First-principles data

Within GFN1-xTB (tight binding), P substituting for C in Si3CGe2 (space group P3m1) (under +2.25% of biaxial strain in the (0001) plane (on the ordered crystal's own axes), 1 in 4) is found to have a density of states within about 0.4 eV of the Fermi level of 0.163 states/eV per atom.

A (100) slab of SrCu2As2 (space group I4/mmm) (6.2-Å-thick slab) was studied in GGA-PBEsol, where its surface energy equals 0.93 J/m2.

Within MACE-MPA-0 (machine-learned potential), a (110) slab of Pb2SSe (space group P4/mmm) (6.0-Å-thick slab) is found to have a surface energy of 0.10 J/m2.

Within GGA-PBE, a (010) slab of Pb6SSe5 (space group C2/m) (13.1-Å-thick slab) is found to have an electron affinity of 3.79 eV.

Within GGA-PBEsol, the neutral point defect Cr_Cu in CuCrO2 (cuprous chromite) (space group C2/m) (32-atom supercell, referenced to the pure elements) is found to have a defect formation energy of 0.34 eV.

A (10-10) slab of In2AlP3 (space group P-3m1) (6.5-Å-thick slab) was studied in GGA-PBEsol, where its mean distance to the nearest neighbour equals 2.531 Å, its distance between the film's outermost nuclei equals 6.795 Å and its shortest distance between two atoms equals 2.396 Å.

The (111) surface of L12 TaCo3 (space group Pm-3m) (10.5 Å film) was studied in GGA-PBE, where its density of states within about 0.2 eV of the Fermi level equals 1.440 states/eV per atom.

Within GGA-PBE, a (0001) slab of In (indium) (space group R-3m) (5.7-Å-thick slab) (remark: doubtful: the k-mesh, or the interpolation on it, may be too coarse) is found to have a density of states within about 0.2 eV of the Fermi level of 0.726 states/eV per atom.

Within GGA-PBE, a (11-20) slab of CuFeSe2 (copper iron selenide) (space group P3m1) (3.9-Å-thick slab) (remark: doubtful) is found to have a mean distance to the nearest neighbour of 2.337 Å, a distance between the film's outermost nuclei of 2.598 Å and a shortest distance between two atoms of 2.326 Å.

Within RPBE, CoNiAl2 (space group P4/mmm) (remark: doubtful) is found to have a mean Fermi velocity of 3.526 10⁵ m/s.

Within GGA-PBEsol, a (110) slab of PtIn2 (space group Fm-3m) (4.5-Å-thick slab) is found to have a work function of 4.34 eV.

Within GGA-PBE, RbNa2BO3 (space group Pmmn) is found to have a volume of 14.3 Å³/atom. In experiments on it, the volume is 13.81 Å³/atom (diffraction).

Within PET-OMAD-S (machine-learned potential), the point defect In_Ge in Ge (germanium) (space group P-3m1) (1 in every 36 substituted) is found to have a substitution energy of 0.55 eV.

Within HSE06@PBE, the (110) surface of zinc-blende SnC (space group F-43m) (7.2 Å film, hydrogen-capped) is found to have an ionization energy of 5.01 eV.

CuMg2GaS4 (space group I-42m) was studied in GGA-PBEsol, where its hole mass (harmonic mean over directions) equals 0.783 m_e and its highest zone-centre vibration of the computed cell equals 372.9 cm⁻¹.

Zn3CdSe4 (space group P-43m) was studied in PET-OMAD-S (machine-learned potential), where its energy of formation equals -0.64 eV/atom.

Within r²SCAN, the point defect Sn_In in Sc3InN4 (space group C2/m) (1 in every 6 substituted) is found to have a substitution energy of 0.76 eV.

Within GGA-PBE, In4AlAs5 (space group Cm) is found to have a lowest optical phonon at the zone centre (negative if imaginary) of 48.38 cm⁻¹.

Within PBE+rVV10L, a sheet of HfZrS4 (space group C2/m) (1 layer) is found to have a computed smallest direct gap of 1.110 eV.

Within DFT-LDA, a (100) slab of Li2CaSiO4 (lithium calcium silicate) (space group I-42m) (7.6-Å-thick slab) is found to have a computed band gap of 3.55 eV.

Within r2SCAN+rVV10, In4GaAsPSb3 (space group Cm) (remark: doubtful: it includes the strain energy of another functional's geometry) is found to have an energy of mixing from In4GaAs2Sb3 and In4GaP2Sb3 in the Cm structure of -0.012 meV/atom.

Within GGA-PBE, a (001) slab of CoSbS (cobalt antimony sulfide) (space group P213) (8.8-Å-thick slab) is found to have an electron affinity of 4.59 eV.

TaV2C3 (space group Immm) was studied in rSCAN (remark: doubtful: it includes the strain energy of another functional's geometry), where its energy of formation equals -0.60 eV/atom.

A (111) slab of L12 TiCo3 (space group Pm-3m) (4.1-Å-thick slab) was studied in GGA-PBE, where its net moment equals 0.70 μB/atom.

Within PET-OMAD-S (machine-learned potential), the neutral point defect V_C (next to 3 Si and 1 Ta) in TaSiC2 (space group P63mc) (32-atom supercell, referenced to the pure elements) is found to have a defect formation energy of 1.65 eV.

Within GGA-PBE, a (110) slab of Fe2CoNi (space group Pmmm) (6.2-Å-thick slab) is found to have a net moment of 1.99 μB/atom.

The neutral point defect V_N in TiZrN2 (space group R-3m) (28-atom supercell, referenced to the pure elements) was studied in GGA-PBE, where its defect formation energy equals 2.71 eV.

The neutral point defect V_In (site 2 of 2) in In2Al5AsSb6 (space group P1) (28-atom supercell) was studied in DFT-LDA, where its computed widest gap near the Fermi level equals 0.431 eV and its computed gap between filled and empty levels equals 0.000 eV.

The (11-20) surface of Pb5S3Se2 (space group R-3m) (8.5 Å film) was studied in r²SCAN (remark: doubtful: it includes the strain energy of another functional's geometry), where its surface energy equals 0.32 J/m2.

Within DFT-LDA, a (010) slab of PbSO3 (lead sulfite) (space group P21/m) (10.8-Å-thick slab) is found to have an ionization energy of 6.05 eV.

Within GGA-PBEsol, a neutral H interstitial in CdZnTe2 (space group P3m1) (36-atom cell, from the pure elements) (remark: doubtful) is found to have a defect formation energy of 1.85 eV.

Within GGA-PBEsol, Y2Sc4AlGaN8 (space group P1) is found to have a mean electron mass of 0.28 m_e.